Simulation summary

Ce2Zn17 in P63/mmc by r2SCAN -> volume 15.9 Å³/atom; vs lab value: Ce2Zn17 (R-3m): volume 16.68 Å³/atom (diffraction)
BaSrMg2In2 in P-3m1 by r2SCAN -> volume 33.0 Å³/atom